First-principles data

PBEsol gives monoclinic Nb₂TaTiW₄ (C2/m) a bulk modulus of 242 GPa.
HSE06+D3 predicts that CdI2-type HfSe₂ has a lowest optical phonon at the zone centre (negative if imaginary) of 105.2 cm⁻¹.
EAM (force field) gives FePdNi (I4mm) a volume of 12.6 Å³ per atom.
PBEsol gives hexagonal HfNZr₂ (P6₃/mmc) (remark: without LO-TO splitting) a highest zone-center phonon frequency of 501 cm⁻¹.
r2SCAN predicts that rhombohedral CrInO₂ (R3̄m) (+1.5% (112̄0) biaxial strain) has a net magnetic moment of 0.75 μB per atom.
PBEsol gives monoclinic AgCu₃Fr₂Rb₂Te₄ (Cm) a hole mass (harmonic mean over directions) of 0.139 m_e, a shear modulus (Hill average) of 17.75 GPa, a Young's modulus (Hill average) of 44.71 GPa, a highest zone-centre vibration of the computed cell of 191.4 cm⁻¹, an energy of mixing from FrRbAg2Te2 and FrRbCu2Te2 in the P-3m1 structure of 9.330 meV/atom and a Poisson's ratio (Hill average) of 0.260.
WC gives CsRbAu2Br2F4 (Cm) (remark: doubtful: it relaxed to a cell whose proportions differ from the given one's by over 8%) a formation energy of -1.56 eV per atom.
mBEEF predicts that monoclinic As₂PdPtSr₂ (Pc) has a formation energy of -1.12 eV per atom.
LDA gives rhombohedral CdS₂Se₃Zn₄ (R3m) a formation energy of -0.70 eV per atom.
AFQMC gives orthorhombic ordered In₀.₂₅Al₀.₇₅As (Pmm2) a cohesive energy of 3.699 eV/atom.
r2SCAN gives ZnCd5Se6 (P31m) a highest zone-centre vibration of the computed cell of 201.5 cm⁻¹ and an energy of mixing from CdSe and ZnSe in the P63mc structure of 4.013 meV/atom.
PET-MAD-S 1.6 (machine-learned potential) predicts that triclinic F₅ScSr (P1̄) has a formation energy of -4.12 eV per atom.
PBEsol predicts that beta-Ga2Se3 (Cc) (+1.6% biaxial strain in the (001) plane) (remark: without LO-TO splitting) has a highest zone-center phonon frequency of 275 cm⁻¹.
PBEsol gives triclinic BrI₃ORbTa (P1) (remark: doubtful) a mean electron effective mass of 1.05 electron masses.
rVV10 predicts that trigonal ordered WS₀.₂₅Se₁.₇₅ (P3m1) has a density of states within about 0.4 eV of the Fermi level of 0.481 states/eV per atom.
LDA predicts that tetragonal Mg₂NiSc₂ (I4/mmm) ((001) plane strained biaxially by +2%, remaining dimensions unchanged) has a density of states within about 0.2 eV of the Fermi level of 0.552 states/eV per atom, an energy relative to the unstrained cell of 6.914 meV/atom and a mean in-plane stress, positive in tension of 3.021 GPa.
r²SCAN+rVV10 predicts that orthorhombic AgHSe (Aem2) (+2% (100) biaxial strain) has an energy relative to the unstrained cell of 1.365 meV/atom and a mean in-plane stress, positive in tension of 0.511 GPa.
r2SCAN gives triclinic AlGaMgSSeTe₂ (P1) a theoretical band gap of 2.25 eV.
r2SCAN predicts that monoclinic NbO₄Sc (C2/m) (+2.4% (001) biaxial strain) has an energy relative to the unstrained cell of 16.68 meV/atom and a mean in-plane stress, positive in tension of 7.698 GPa.
HSE06+D3(BJ) gives monoclinic Ga₂In₂S₃Se (Cm) (+1% (100) biaxial strain) a lowest optical phonon at the zone centre (negative if imaginary) of 54.45 cm⁻¹.
LDA gives Cs2AgAuTe2 (P-6m2) (+0.5% uniaxial strain along [0001]) a volume of 34.4 Å³ per atom.
HSE06+D3 gives TiSe2Br2 (C2/m) a mean distance from the Ti site to its 8 nearest neighbours of 2.642 Å.
PBEsol gives Mg2Hf2AsP3 (Pm) a bulk modulus of 93 GPa.
r2SCAN predicts that Ti3NbMoAl (I4/mmm) has a density of states within about 0.4 eV of the Fermi level of 1.194 states/eV per atom.
PBEsol predicts that wurtzite CdTe (P6₃mc) (+1.5% (112̄0) biaxial strain) has a theoretical band gap of 0.52 eV. Experiment gives CdTe (P63mc) a band gap of 1.47 eV (film, UV-Vis absorption).
evGW0@PBEsol gives NaAgCdGeO4 (I-4) a theoretical band gap of 2.19 eV.
PBEsol gives tetragonal LiPtTi₄ (P4/mmm) a volume of 16.3 Å³ per atom.
LAK predicts that rock-salt HfN (uniaxial [111] strain of -2.4%) has a volume of 11.6 Å³ per atom. Experimentally, unstrained HfN (Fm-3m) has a volume of 11.53 Å³/atom (diffraction).
PBEsol predicts that ZrIr2Pt (P4/mmm) has a density of states within about 0.2 eV of the Fermi level of 0.458 states/eV per atom, a mean Fermi velocity of 6.042 10⁵ m/s, a shear modulus (Hill average) of 168.1 GPa, a Young's modulus (Hill average) of 421.1 GPa, an elastic constant C11 of 462.0 GPa and an elastic constant C12 of 184.3 GPa.
r2SCAN predicts that zinc-blende SiGe (F-43m) (+2.25% uniaxial strain along [110], other dimensions held) has an energy relative to the unstrained cell of 5.554 meV/atom and a uniaxial stress, positive in tension of 3.767 GPa.
r2SCAN gives orthorhombic B₂CuTi₂ (Cmmm) a formation energy of -0.71 eV per atom.
r2SCAN predicts that MoP2 (Cmc21) (-1% uniaxial strain along [100]) has a longest distance from Mo to its first shell of neighbours of 2.509 Å and a mean transverse strain of 0.210 %.